Simulation summary

crystal	space group	system	lab value	theory	remark	result
tetragonal silver copper iodide (AgCuI2)	P4/nmm	-	-	r²SCAN+D4	-	volume 29 Å³/atom
vanadium Σ3(112) CSL boundary decorated with two atoms of carbon	-	-	-	DFT (PBE)	-	specific grain-boundary energy -0.172 J/m^2; energy of segregation -0.290 eV per solute; Rice–Wang embrittling potency -0.037 eV per solute; weakest-bound solute segregation energy -0.256 eV
tetragonal trisodium vanadate	P-421c	-	-	r2SCAN meta-GGA	-	volume 13 Å³/atom
Ca7V4O17	R-3m	-	-	r2SCAN meta-GGA	-	heat of formation -3.0 eV/atom
rhombohedral CaSnB2O6	R-3	-	-	r²SCAN+rVV10	-	electron effective mass for density of states calculations 0.72 m₀; effective electron mass mn* in the direction of lowest mass 0.58 m₀; heaviest principal electron mass 1.25 m₀; vertical energy gap from the conduction band edge to the next band up 2.72 eV; m*_DOS,h 9.55 m₀; minimum eigenvalue of the hole effective-mass tensor 2.42 m₀
fourfold F beside Ti and Mg in Y2O3 at Δμ(O) = −4 eV	-	-	-	our DFT code (r²SCAN, Freysoldt)	-	optical trap depth of the first electron 2.47 eV
Cu: the Cu(111) surface with 2 C and 3 O added, structure 8e3914	-	-	-	our DFT code (PBEsol)	-	total energy change from the initial state -0.90 eV
monoclinic zirconium tin oxide (ZrSnO4)	P2/c	-	-	r2SCAN meta-GGA	-	net spin moment 0.0 μ_B/atom
tetragonal potassium sodium calcium hydride (K2Na2Ca3H10)	I4/mmm	-	-	r2SCAN meta-GGA	-	theoretical band gap 3.9 eV
TiNiSi-type PdYbSb	-	-	-	r2SCAN meta-GGA	-	volumetric mass density 10.07 g/cm³; formation energy with respect to competing phases -99 meV per atom; cohesive energy 3.96 eV/atom; total density of states (TDOS) at EF 0.91 per eV per atom
tetragonal lanthanum ruthenium antimonide (LaRuSb)	P4/nmm	-	-	r2SCAN meta-GGA	-	volume 25 Å³/atom
tetragonal La2Rh2Pb intermetallic	P4/mbm	(201)-oriented surface	-	RPBE	on (201), nearest to Rh	Ea(N2(g) dissociative adsorption, RPBE) 1.85 eV; dissociation barrier of adsorbed N2 (RPBE) 1.94 eV; transition-state energy ETS for dissociative adsorption of N2 with the RPBE functional 1.85 eV; RPBE energy of N2 fragments coadsorbed on neighboring sites 1.43 eV
monoclinic lithium chromium oxide (Li4Cr2O5)	C2/m	-	-	r2SCAN meta-GGA	-	theoretical band gap 3.0 eV
GaSb: GaSb with 2 Si added, and 1 Ga and 2 Sb removed, in charge state −2, structure 8c1900	-	-	-	our DFT code (PBEsol)	-	total energy change from the initial state -0.73 eV
Cs2CaI4	I4/mmm	(001) surface	-	r²SCAN+rVV10	-	ionization potential (IP) 5.8 eV
tetragonal europium nickel antimonide (EuNi2Sb2)	I4/mmm	-	-	r2SCAN meta-GGA	-	maximum local magnetic moment 6.84 Bohr magnetons; magnetisation μ0M 0.00 T; abs(P(EF)) 0.0 %; energy change from FM to the most stable non-FM ordering -7 meV per magnetic atom
cubic lithium protactinium nitride (LiPaN2)	Fm-3m	-	-	r²SCAN+rVV10	-	volumetric mass density 10.35 g/cm³; formation energy with respect to competing phases 227 meV per atom; cohesive energy 5.92 eV/atom
(2B + 1Si + 3H)/Si(001) in geometry 212733	-	-	-	our DFT code (PBEsol)	-	total energy change from the initial state -0.63 eV
structure with chemical formula CH2ClI	-	-	-	VASP (vdW-DF2)	-	lattice energy 59.2 kJ/mol
ZrTi2Ga	Cmcm	-	-	r2SCAN meta-GGA	-	net spin moment 0.0 μ_B/atom
langbeinite-type Mo3Mg2Cs2O12	-	-	-	r2SCAN meta-GGA	-	heat of formation -2.4 eV/atom
tetragonal MgGa intermetallic	I41/a	(110)-oriented surface	-	r2SCAN meta-GGA	-	work function φ 3.8 eV
orthorhombic lithium protactinium oxide (LiPaO3)	Cmcm	-	-	the learned potential PET-MAD, at its own relaxed structure and not DFT's	-	MLIP-relaxed volume 11.46 Å³/atom; MLFF-predicted E_form after MLFF relaxation -3.480 eV/atom; energy relative to competing phases from a machine-learning potential at its own optimized geometries -50 meV per atom
H3C–Si–O–Si(NH)–H dimers	-	-	-	VASP (PBE, half hole)	-	O 1s core-level shift -0.86 eV; right-atom Si 2p core level shift 1.31 eV
1T-SnSe2	P-3m1	-	volume = 25.74 Å³/atom (diffraction)	optB86b-vdW	-	volume 26 Å³/atom
α-stannous oxide	-	-	-	r²SCAN+rVV10	-	net spin moment 0.0 μ_B/atom
Al9Ga12In15N36:Ba (10 nm thick)	-	-	-	HSE06 multiphonon and radiative capture coefficients in Shockley-Read-Hall statistics	-	log10(τ_SRH) -7.88 s
GaAs containing 10^18.5 Be atoms/cm³, grown at 850 °C and anion richness 0.5 (0 = anion-poor, 1 = anion-rich)	-	-	-	HSE (33% exact exchange) with PBEsol spin-orbit shift	-	acceptor depth 0.0205 eV
cubic mercury cadmium telluride (Hg3CdTe4)	P-43m	-	-	DFT (PBE)	-	heat of formation -0.2 eV/atom
Ca2P2Se6	R-3	-	-	r²SCAN+rVV10	-	volumetric mass density 3.82 g/cm³; formation energy with respect to competing phases 48 meV per atom; cohesive energy 3.79 eV/atom
monoclinic Th2COF2	P2/m	-	-	r²SCAN+rVV10	-	volumetric mass density 9.24 g/cm³; formation energy with respect to competing phases -28 meV per atom; cohesive energy 7.30 eV/atom
TaO(PO4)	Cc	-	-	r2SCAN meta-GGA	-	net spin moment 0.0 μ_B/atom